## Ti3Te4 (C2/m), on the lattice of Ga3Te4
PBEsol results
calculated band gap: 0.00 eV

## rutile SnO2 (P42/mnm), +1.5% shear strain between [110] and [001]
r2SCAN results
remark: doubtful: two programs disagree under PBEsol
calculated band gap: 1.73 eV
lab value: SnO2 (P42/mnm): band gap 3.5 eV (n-type electrode)

## Ag2InAsS4 (I-4)
HSE06 results
calculated band gap: 1.78 eV

## TaNb2PO10 (Cm), at 8 GPa
r²SCAN0 results
calculated band gap: 4.85 eV

## NbCo6Ni5 (Cmmm)
HSE06 results
calculated band gap: 0.00 eV

## ScBiO4 (Cmmm), at 6 GPa
HSE06 results
calculated band gap: 2.15 eV

## Pt3Al5 (Cmmm), keeping the Pt3Cu5 lattice
HISS results
calculated band gap: 0.00 eV

## InGa2 (I4/mmm), (001) in-plane biaxial strain of +1%
r²SCAN+SOC results
calculated band gap: 0.00 eV

## ZrSi3S8 (P2/m)
HSE06+D3(BJ) results
calculated band gap: 0.44 eV

## C6H8Cl6Cu2N4 (P-1), -0.8% biaxial strain in the (001) plane
LDA results
remark: not the ground state
calculated band gap: 0.00 eV

## Li2MgSiS4 (I-4), +2% biaxial strain in (001), no Poisson relaxation
PBEsol results
calculated band gap: 3.35 eV

## NbAs (I41md), +1.12% [001]/[110] shear strain
HSE06 results
calculated band gap: 0.00 eV
lab value: unstrained NbAs (I41md): band gap 0 eV (metallic, no gap)